DFT results

AgY₄La [P4/mmm, tetragonal] / HSEsol+SOC / mean atomic volume 30.4 A^3/atom
AgCa₂Si [Fm3̄m, cubic] / DFT (PBEsol) / mean atomic volume 22.9 A^3/atom
A-type Y₂O₃ [P3̄m1, trigonal] / r²SCAN+D3(BJ) / mean atomic volume 13.4 A^3/atom [observed: Y2O3 (Ia-3): volume = 14.87 Å³/atom (diffraction)]
TiNi₄Ge₃ [Im3̄m, cubic] / PET-OMat-S (machine-learned potential) / mean atomic volume 12.9 A^3/atom
ZrRuIrAl [F-43m] / rev-vdW-DF2 / mean atomic volume 15.6 A^3/atom
AlGaSrS₄ [P4/nbm, tetragonal] / MACE-MPA-0 (machine-learned potential) / mean atomic volume 24.4 A^3/atom
ZnBaAsH [P4/nmm, tetragonal] / HSE06 hybrid DFT / mean atomic volume 21.4 A^3/atom
Pt₃Si₂ [P3̄m1, trigonal] / PET-OMAD-S (machine-learned potential) / mean atomic volume 15.7 A^3/atom
Mg₂CaN₂ [P3̄m1, trigonal], -1.5% strain applied along the [0001] axis / CHGNet 0.3.0 (machine-learned potential) / mean atomic volume 13.4 A^3/atom
YAt3 [Cmcm] / PET-MAD-S 1.6+D3(BJ) (machine-learned potential) / mean atomic volume 39.0 A^3/atom
NaO [P6₃/mmc, hexagonal] / SevenNet-0 (machine-learned potential) / mean atomic volume 12.9 A^3/atom [observed: NaO (P-62m): volume = 12.48 Å³/atom (diffraction)]
Ga₃Ru₂La [P6/mmm, hexagonal] / HSE06 hybrid DFT / mean atomic volume 17.9 A^3/atom